[HSE03] tetragonal AsNi5Si [#123], +0.5% uniaxial strain along [001]: volume = 11.5 Å³/atom
[PBEsol] monoclinic ordered Sn0.5Si2.5N4 [#6]: volume = 11.3 Å³/atom
[r²SCAN] triclinic ordered In2Si1.5Ge0.5O7 [#1] (remark: doubtful: the cell isn't fully relaxed): volume = 12.1 Å³/atom
[OFR2] L12 Ir3Ti [#221], at 10 GPa: volume = 13.8 Å³/atom; vs experimental value: Ir3Ti (Pm-3m) at ambient pressure: volume 14.21 Å³/atom (diffraction)
[mBEEF] MgSe [P42/mnm]: volume = 27.3 Å³/atom
[LDA] ε-FeSi [P213]: volume = 10.5 Å³/atom
[PBEsol] ZrPdSn [F-43m] (remark: doubtful: two programs disagree under PBEsol): volume = 20.9 Å³/atom; vs experimental value: volume 21.05 Å³/atom (diffraction)
[r²SCAN] InB3P4 [P-4m2]: volume = 14.5 Å³/atom
[PET-OMAD-S+D3(BJ) (machine-learned potential)] chalcopyrite ZnGeSb2 [I-42d]: volume = 27.1 Å³/atom
[r²SCAN] rhombohedral CaCu2Pt [#160]: volume = 19.0 Å³/atom
[r²SCAN] CaAuZn2Si [I4mm], -2.4% uniaxial strain along [100]: volume = 18.4 Å³/atom
[HSE06] cubic BInTi3 [#221]: volume = 15.9 Å³/atom
[LDA] rhombohedral HgS5Sn4 [#166]: volume = 22.4 Å³/atom
[MACE-MPA-0 (machine-learned potential)] trigonal LiNaSe2Zn [#156]: volume = 21.8 Å³/atom
[vdW-DF-C09] Mg2CdZnS4 [Cm]: volume = 22.7 Å³/atom
[HSE06+D3] orthorhombic BaSSe [#63]: volume = 30.4 Å³/atom